First-principles data

crystal & symmetry & system & functional & remark & result & lab value \\
\hline
V$_{4}$MoAl & P4/mmm & - & OFR2 & - & computed band gap E$_{g}$ 0.00 eV & - \\
selenium & C222$_{1}$ & - & evGW@r²SCAN & - & computed band gap E$_{g}$ 2.66 eV & Se (grey (trigonal), P3121): band gap 1.8 eV \\
InZn & I4$_{1}$/amd & in the InSn lattice & HSE06 & - & near-Fermi-level density of states (DOS, window half-width ≈ 0.2 eV) 0.468 states/eV per atom; Fermi velocity averaged over the Fermi surface 12.94 10⁵ m/s & - \\
Zr$_{8}$Co$_{2}$FeNi & P422 & - & PBEsol & - & K$_{0}$ 122 GPa & - \\
Pb$_{4}$PBiO & I4mm & in the Ba$_{4}$PBiO lattice & PBEsol & - & min. optical phonon freq. at Γ (imag. as negative) -103.1 cm-1 & - \\
BeZnTeS & Cm & - & PBEsol & - & average electron effective mass 0.37 m_e & - \\
NaIH$_{6}$ & R$\bar{3}$m & - & r2SCAN & - & enthalpy of formation 0.79 eV atom⁻¹ & - \\
CsCl-type ZnY & - & - & PBEsol & - & K$_{0}$ 66 GPa & bulk modulus 62 GPa \\
CuAlSSe & I2$_{1}$2$_{1}$2$_{1}$ & - & optB88-vdW & - & mean atomic volume 20.4 Å^3/atom & - \\
Mg$_{2}$CoZn$_{2}$Cd & C2/m & - & r²SCAN+SOC & - & net magnetic moment μ 0.22 μ_B/atom & - \\
Sc$_{3}$PtGa$_{5}$ & P$\bar{6}$2m & - & r2SCAN & - & electron-phonon resistivity at 300 K 28.0 μΩ cm & - \\
CdZn$_{5}$Se$_{6}$ & P3m1 & - & HSE06 & - & computed lowest direct bandgap 1.989 eV & CdZn5Se6 (alloy, F-43m): band gap 2.43 eV (295 K, free-exciton photoluminescence) \\
Ta$_{3}$Ir$_{4}$Cu & Pmmm & - & PBEsol & without LO-TO splitting & top zone-centre optical mode 198 cm-1 & - \\
Sc$_{2}$CoRu$_{2}$Ir & C2/m & - & HSE06 & - & mean atomic volume 15.8 Å^3/atom & - \\
MgHgTe2 & Pmn21 & - & PBEsol & - & enthalpy of formation -0.47 eV atom⁻¹ & - \\
Y$_{3}$Pt$_{2}$NiGa$_{3}$ & P$\bar{6}$2m & - & PBEsol & - & enthalpy of formation -0.96 eV atom⁻¹ & - \\
BeCu$_{2}$SnSe$_{2}$S$_{2}$ & C2 & - & LDA & - & mean atomic volume 18.9 Å^3/atom & - \\
TlGaS2 & I4/mcm & - & sX-LDA & - & computed band gap E$_{g}$ 0.00 eV & TlGaS2 (C2/c): band gap 2.45 eV (direct) \\
IrCo$_{2}$Ga$_{3}$ & P4/mmm & - & r2SCAN & - & lattice parameter along the a axis 2.917 Å; ρ 11.57 g/cc; mean nearest-neighbour (NN) spacing 2.502 Å; mean interatomic distance between gallium and its 14 nearest neighbouring atoms 2.695 Å & - \\
Hf$_{3}$Zr$_{3}$AuSn & R3 & - & HSE06 & - & enthalpy of formation -0.32 eV atom⁻¹ & - \\
ordered Ti$_{3}$In$_{0.5}$Ga$_{0.5}$ & P$\bar{6}$m2 & - & r²SCAN+SOC & - & mean atomic volume 17.1 Å^3/atom & - \\
SrAl2S4 & I422 & +0.8% biaxial strain in the (110) plane & HSE06 & - & computed lowest direct bandgap 4.995 eV; E$_{strained}$ − E$_{unstrained}$ 0.888 meV atom⁻¹; avg. in-plane stress (+ = tension) 0.744 GPa & - \\
HfNb$_{3}$N$_{4}$ & I4/mmm & - & PBEsol & - & mean atomic volume 10.7 Å^3/atom & - \\
FeGe2 & I4/mcm & at 3 GPa & MACE-MPA-0 (machine-learned potential) & - & min. optical phonon freq. at Γ (imag. as negative) 122.1 cm-1 & - \\
BiSbAlS4Br & Cm & -2.4% biaxial strain in the (001) plane, other dimensions held & HSE06+D3(BJ) & - & computed band gap E$_{g}$ 2.04 eV & - \\
Hf2SnSSe5 & Cm & +3% uniaxial strain along [010] & vdW-DF2 & - & mean atomic volume 28.7 Å^3/atom & - \\
Ca$_{2}$NiPtGa & Imm2 & pressure: 3 GPa & r2SCAN & - & mean atomic volume 19.4 Å^3/atom & - \\
RbKO & F$\bar{4}$3m & - & TPSS & - & computed band gap E$_{g}$ 1.97 eV & - \\
NbVCl$_{6}$ & I4/mmm & - & PBEsol & not the ground state; doubtful & largest local spin magnetic moment μ$_{spin}$ 2.030 μ_B & - \\
Bi$_{2}$OSe$_{2}$ & C2/m & - & PBEsol & - & computed band gap E$_{g}$ 0.78 eV & - \\
Sc$_{2}$NiZn & Amm2 & - & r2SCAN & - & near-Fermi-level density of states (DOS, window half-width ≈ 0.2 eV) 0.798 states/eV per atom; Fermi velocity averaged over the Fermi surface 2.704 10⁵ m/s & - \\
V$_{2}$InN & P6$_{3}$/mmc & in the Ti$_{2}$InN lattice & r2SCAN & doubtful & electron-phonon resistivity at 300 K 137.2 μΩ cm & - \\